First-principles data

According to GGA-PBEsol, PtAuAl in Cmme (2 + 2 superlattice) has a mean atomic volume of 15 Å^3/atom.
At the r2SCAN+D3(BJ) level, delafossite silver aluminium oxide in R3̄m shows a mean atomic volume of 11 Å^3/atom. In experiments on AgAlO2 (P63/mmc), the volume is 11.09 Å³/atom (diffraction).
According to EAM (force field), AgNi in Cmmm has a mean atomic volume of 14 Å^3/atom.
At the r²SCAN level, Co2HfSiGe in I4mm (1 + 1 superlattice) shows a mean atomic volume of 14 Å^3/atom.